Calculations on In5P2As2Sb [R3m] with r²SCAN yield a lowest optical phonon at the zone centre (negative if imaginary) of 29.64 cm⁻¹.
Calculations on BaSO4 [I41/amd, no. 141] with PET-OMAD-S (machine-learned potential) (remark: without LO-TO splitting) yield a top optical phonon of 1082 cm-1. Experimentally, BaSO4 (Pnma) has a highest zone-centre phonon of 1166 cm⁻¹ (295 K, Raman spectroscopy).